Calculations on Nb3In (space group Pm-3n) with MACE-MPA-0 (machine-learned potential) yield a formation enthalpy of 0.00 eV per atom.

With r2SCAN, we obtain for Pt6Si3Ge (space group C2/m) (remark: doubtful: it includes the strain energy of another functional's geometry) a formation enthalpy of -0.61 eV per atom.

With MACE-MPA-0 (machine-learned potential), we obtain for TaNbSb2O10 (space group P1) a formation enthalpy of -2.15 eV per atom.

With LDA, we obtain for AuCdSb (space group F-43m) a formation enthalpy of -0.03 eV per atom.

Calculations on ZnCd3Se2STe (space group Pm) with PBEsol+D3(BJ) (remark: doubtful: it includes the strain energy of another functional's geometry) yield a formation enthalpy of -0.47 eV per atom.

Calculations on Rb2HfF6 (space group P-3m1) with PET-MAD-S 1.6 (machine-learned potential) yield a formation enthalpy of -3.73 eV per atom.

With PET-OMat-S (machine-learned potential), we obtain for Cd5S3Te2 (space group I-4m2) a formation enthalpy of -0.55 eV per atom.

Calculations on In2TeSe (space group R3m) with PBEsol+D3(BJ) (remark: doubtful: it includes the strain energy of another functional's geometry) yield a formation enthalpy of -0.29 eV per atom.

With PBE, we obtain for Al2PAs (space group Cm) a formation enthalpy of -0.55 eV per atom.

Calculations on ScIn2AlN4 (space group Pmmm) with MACE-MPA-0 (machine-learned potential) yield a formation enthalpy of -0.54 eV per atom.

Calculations on a sheet of Sn3GeS4Se4 with PET-OMat-S (machine-learned potential) yield a formation enthalpy of -0.29 eV per atom.

Calculations on SnSiGeN4 (space group Pm) with r2SCAN yield a formation enthalpy of -0.30 eV per atom.

With PBEsol, we obtain for Cd8SeSTe6 (space group Cm) a formation enthalpy of -0.42 eV per atom.

Calculations on MoSeTe (space group Pm) with PET-MAD-S 1.6 (machine-learned potential) (remark: doubtful: it includes the strain energy of another functional's geometry) yield a formation enthalpy of -0.42 eV per atom.

Calculations on CrB-type NbB (space group Cmcm) with PBEsol yield a formation enthalpy of -0.85 eV per atom.

With SCAN, we obtain for ReMoSbS2 (space group Pm) (remark: doubtful: it includes the strain energy of another functional's geometry) a formation enthalpy of -0.36 eV per atom.

With PBE, we obtain for K2WBr3Cl3 (space group Fmm2) a formation enthalpy of -1.23 eV per atom.

With LDA, we obtain for Cd3SSe2 (space group Immm) (remark: doubtful: it includes the strain energy of another functional's geometry) a formation enthalpy of -0.48 eV per atom.

Calculations on TiSi3C4 (space group P-43m) with PBEsol yield a formation enthalpy of -0.12 eV per atom.

With MACE-MPA-0 (machine-learned potential), we obtain for TiBiAlRuO6 (space group R3) a formation enthalpy of -2.05 eV per atom.

Calculations on Ti4CN (space group Cmmm) with PET-MAD-S 1.6 (machine-learned potential) yield a formation enthalpy of -1.14 eV per atom.

With RPBE, we obtain for NbMo2WSe8 (space group Pmm2) (remark: doubtful: it includes the strain energy of another functional's geometry) a formation enthalpy of -0.59 eV per atom.

Calculations on ThPt2Si2 (space group P4/nmm) with PBEsol yield a formation enthalpy of -1.18 eV per atom.

With PET-MAD-S 1.6 (machine-learned potential), we obtain for Li2CuGe (space group F-43m) a formation enthalpy of -0.34 eV per atom.

As measured, Ni3Sn4 (C2/m) has a formation enthalpy of -168 kJ/mol, or -0.249 eV per atom. Calculations on Ni3Sn4 (space group C2/m) with LDA yield a formation enthalpy of -0.31 eV per atom.

With MACE-MPA-0 (machine-learned potential), we obtain for ZrTiC2 (space group P4/mmm) a formation enthalpy of -0.77 eV per atom.

With PBEsol, we obtain for IrNi2CuPtAl5 (space group Cm) a formation enthalpy of -0.63 eV per atom.

With LDA, we obtain for InGaS2 (space group R3m) a formation enthalpy of -0.67 eV per atom.

Calculations on Mg2Cd2S2TeSe (space group Pm) with PBE+D2 (remark: doubtful: it includes the strain energy of another functional's geometry) yield a formation enthalpy of -0.76 eV per atom.

With PBEsol, we obtain for Hg3Zn3STe5 (space group P3m1) a formation enthalpy of -0.23 eV per atom.

Calculations on a two-dimensional crystal of hexagonal GaTe (space group P63/mmc) (1 layer) with rev-vdW-DF2 yield a formation enthalpy of -0.27 eV per atom.

Calculations on a sheet of VPt2Se6 (space group C2/m) (1 layer) with PBE+D3(BJ) (remark: doubtful: the cell's symmetry or starting geometry may have kept it from a lower structure) yield a formation enthalpy of -0.26 eV per atom.